Calculated properties

Compound & Space group & Case & measured & Method & Remark & Result \\
\hline
Ca₂PbSnTe₄ & I4̄m2 & - & - & hybrid DFT (HSE06) & - & calculated bandgap energy 1.30 eV \\
cubic LiZnSb & - & - & - & the relaxation of a second structure type (r2SCAN) & - & DFT-calculated bandgap Eg of the ZrBeSi-type polymorph 0.90 eV \\
orthorhombic MgGeN2 & Pna21 & - & MgGeN2 (Pna21): band gap 4.28 eV (film, optical transmittance) & an optimally tuned hybrid with spin-orbit coupling & - & calculated bandgap energy 4.64 eV \\
NpCoPt & Imma & - & - & DFT (r2SCAN) & - & maximum magnetic moment on an individual atom 3.85 μB; magnetisation μ0M 0.65 T; magnitude of the spin polarisation of the Fermi-level density of states 83 %; magnetic energy difference ΔE = E_other − EFM (lowest-energy other order) -52 meV per magnetic atom \\
BaSiN₂ & Cmce & - & volume 15.09 Å³/atom (150 K, diffraction) & AFQMC on the volume (with the RPA's size correction) & - & bulk modulus from auxiliary-field quantum Monte Carlo 100.4 GPa; volume from auxiliary-field quantum Monte Carlo 15.10 Å³/atom; ΔV/V (AFQMC − DFT) -0.9 % \\
NbRhSb & F4̄3m & - & - & DFT (r2SCAN) & - & K0 164 GPa \\
AgGaGeTe₄ & I4̄ & - & - & r2SCAN+rVV10 & - & K0 34 GPa \\
CaAg₂Te₂(101̄1) surface & P3̄m1 & - & - & DFT (r2SCAN) & - & surface energy σ 0.23 J/m² \\
Ga₂Ti₅N₃(011̄2) surface & R3̄m & - & - & DFT (r2SCAN) & - & surface energy σ 1.71 J/m² \\
Cd₂ZnTe₂Se(1 0 0) surface & Cmc2₁ & - & - & r2SCAN+rVV10 & - & valence band maximum below the vacuum level 5.68 eV \\
Mg3Sb2 & P-3m1 & - & - & DFT (r2SCAN) & - & magnetic moment per atom 0.00 μB per atom \\
Cr₂TiSe₄ & Cm & - & - & DFT (r2SCAN) & - & maximum magnetic moment on an individual atom 3.48 μB; magnetisation μ0M 0.66 T; magnitude of the spin polarisation of the Fermi-level density of states 100 %; magnetic energy difference ΔE = E_other − EFM (lowest-energy other order) 24 meV per magnetic atom \\
Ta₄Nb₄Ru & I4/mmm & - & - & DFT (r2SCAN) & - & magnetic moment per atom 0.00 μB per atom \\
Mg₂Ni₂H₅(1 1 0) surface & P4/mmm & nonmagnetic calculation & - & DFT (PBEsol) & - & work function φ 4.14 eV \\
Ta₆AlSb & Pm3̄ & - & - & DFT (PBEsol) & - & magnetic moment per atom 0.00 μB per atom \\
CaVO₂ & R3̄m & - & - & r2SCAN+U & - & cell volume per atom 11.6 Å³/atom \\
Fe₄AlSn & F4̄3m & - & - & DFT (r2SCAN) & - & density 7.20 g/cm3; decomposition energy ΔEd (compound minus competing phases) 191 meV/atom; atomization energy per atom 4.19 eV per atom; Fermi-level density of states 0.53 per eV per atom \\
half-Heusler YNiBi & F-43m & (110) surface, no spin & - & DFT (PBEsol) & - & surface energy σ 1.28 J/m² \\
ZrSb₁₂O₂₀ & I23 & - & - & DFT (r2SCAN) & - & density 6.16 g/cm3; decomposition energy ΔEd (compound minus competing phases) 126 meV/atom; atomization energy per atom 4.31 eV per atom \\
TiMoN₂(0 0 1) surface & P4/mmm & - & - & DFT (r2SCAN) & perhaps lowered by a distortion & surface energy σ 1.21 J/m² \\
antiperovskite Mg₃SbN & - & - & - & r2SCAN+rVV10 & - & cell volume per atom 16.3 Å³/atom \\
CaCu₃Ru₄O₁₂ & Im3̄ & double counting: fixed, kelvin: 600 & - & r2SCAN+DMFT at 600 K with a fixed double counting & - & relative DMFT spectral weight of the magnetic ions at the poorer gap edge (taken as 0 for no gap or a gap set by a wide band) 0.00 % \\
CaPb₇ & Fm3̄m & - & - & DFT (r2SCAN) & - & ΔHf -0.18 eV per atom \\
ordered ZnTe₀.₂S₀.₈ & I4̄m2 & - & - & derived from the RPA on formation and cohesion (on r2SCAN's orbitals) & - & RPA heat of formation per unit mass 1.506 kJ/g \\